DFT results

Ti$_2$Ag (space group I4/mmm), pressure: 3 GPa by PBE+D2 -> electronic density of states near the Fermi level (within about 0.2 eV) 0.722 states/eV per atom, average v$_F$ 3.289 10⁵ m/s
CeO2 (space group I41/amd) by LDA -> softest optical mode frequency at q = 0 (negative if unstable) 111.1 1/cm, mean high-frequency relative permittivity 5.773 [measured: CeO2 (Fm-3m): electronic permittivity 5.31 (single crystal, transmissivity and reflectivity)]
ordered Sc$_{0.4}$Ga$_{0.2}$Al$_{0.4}$N (space group R$\bar{3}$m) by r²SCAN (remark: doubtful: it includes the strain energy of another functional's geometry) -> heat of formation -1.45 eV per atom
ordered Hf$_{0.75}$Zr$_{0.25}$O$_2$ (space group P$\bar{4}$2m), (001) in-plane biaxial strain of -3.6%, no out-of-plane cell relaxation by PET-MAD-S 1.6+D3(BJ) (machine-learned potential) -> strain energy E$_s$ 61.02 meV atom⁻¹, average in-plane stress (tensile positive) -26.53 GPa
Pb$_5$GeS$_4$Se$_2$ (space group C2/m) by PBE -> heat of formation -0.47 eV per atom
hcp Ag, hexagonal close-packed starting structure by EAM (force field) -> bulk modulus B$_0$ 105 GPa [measured: Ag (Fm-3m): bulk modulus 101 GPa]
rock-salt YP by LDA -> electronic density of states near the Fermi level (within about 0.2 eV) 0.114 states/eV per atom
NbMoCN (space group P3m1) by PET-MAD-S 1.6 (machine-learned potential) -> softest optical mode frequency at q = 0 (negative if unstable) 153.6 1/cm
GdMnGe2 (space group Immm) by PBE+U -> highest spin moment of any atom 6.960 μ_B
MnFeNi6 (space group P4/mmm) by LDA -> heat of formation -0.04 eV per atom
ordered Hf$_{0.25}$Ti$_{0.75}$Si (space group Pmmm) by LAK (remark: doubtful: it includes the strain energy of another functional's geometry) -> heat of formation -0.39 eV per atom
CrTaSe$_4$, two-dimensional structure by HSEsol -> total magnetic moment per atom 0.47 μB per atom
ordered In$_{0.75}$Sc$_{0.25}$N (space group P3m1) by PBEsol0 -> calculated energy gap 2.15 eV
Pb3Hg3STe5 (space group Pmmm) by SCAN (remark: doubtful) -> electronic density of states near the Fermi level (within about 0.4 eV) 0.329 states/eV per atom
HfNF (space group P$\bar{1}$), biaxial ε$_∥$ = +2%, (001) plane by PBE -> volume 14.1 Å3/atom
BN (space group P$\bar{6}$m2) by HSE06@PBE -> calculated direct band gap 5.856 eV [measured: BN (hexagonal (layered), P63/mmc): smallest direct gap 6.42 eV (film, 300 K, photocurrent excitation spectroscopy)]
ordered Sn$_{0.2}$Si$_{0.8}$C (space group R3m), biaxial ε$_∥$ = +1.5%, (0001) plane by PBEsol -> calculated direct band gap 2.455 eV
LiNa$_2$CuSe$_2$ (space group P$\bar{6}$m2), (0001) in-plane biaxial strain of +1%, no out-of-plane cell relaxation by PW91 -> strain energy E$_s$ 1.599 meV atom⁻¹, average in-plane stress (tensile positive) 1.190 GPa
HfTaNb$_2$N$_4$ (space group P2/m), pressure: 2.5 GPa by PBE -> volume 10.9 Å3/atom
Cu$_2$NiIn (space group F$\bar{4}$3m), pressure: 10 GPa by PBE -> electronic density of states near the Fermi level (within about 0.2 eV) 0.403 states/eV per atom, average v$_F$ 8.502 10⁵ m/s
SrCu2P2O6 (space group I4/mcm) by WC -> heat of formation -1.38 eV per atom
ZnGeCl$_6$ (space group R$\bar{3}$) by PBE -> effective mass of electrons 0.54 m0
WNbSe$_2$Te$_2$ (space group P3m1), biaxial ε$_∥$ = +1.6%, (0001) plane by rev-vdW-DF2 -> a 3.551 Å, c-axis lattice parameter 26.73 Å, density 7.848 g/cm^3, nearest-neighbor distance averaged over all atoms 2.672 Å, shortest Se–neighbor distance in the first coordination shell 2.584 Å, largest Se–ligand distance in the first coordination shell 2.630 Å
ordered Si$_{0.5}$Ge$_{0.125}$Sn$_{0.375}$ (space group Cmm2) by r²SCAN -> heat of formation 0.14 eV per atom
β-tin Ge (space group I4$_1$/amd) by r²SCAN (remark: doubtful: it includes the strain energy of another functional's geometry) -> energy relative to the Cmcm phase 250.5 meV atom⁻¹
NiAu2O4 (space group I41/a), +1% biaxial strain in the (001) plane, other dimensions held by PBE -> strain energy E$_s$ 2.264 meV atom⁻¹, average in-plane stress (tensile positive) 3.201 GPa
Ti3NiAl2C (space group Fd-3m) by PBE -> highest spin moment of any atom 0.000 μ_B
TaMoN2 (space group P-6m2) by PET-OMat-S (machine-learned potential) -> softest optical mode frequency at q = 0 (negative if unstable) 91.34 1/cm
ordered Mg$_{0.25}$Cd$_{0.25}$Zn$_{0.5}$O (space group P4/mmm) by HSE06+D3(BJ) -> calculated energy gap 1.81 eV
ordered In$_{0.5}$Al$_{0.5}$P$_{0.5}$As$_{0.5}$ (space group R3m) by PBE+D3 -> volume 24.4 Å3/atom
ScNbO$_4$ (space group P$\bar{4}$m2) by PBE -> hole eff. mass (directional harmonic avg.) 1.431 m0
Pb2RuHfO6 (space group I4/m) by LDA -> electronic density of states near the Fermi level (within about 0.2 eV) 0.399 states/eV per atom, spin polarisation near the Fermi level -46.05 %, highest spin moment of any atom 1.106 μ_B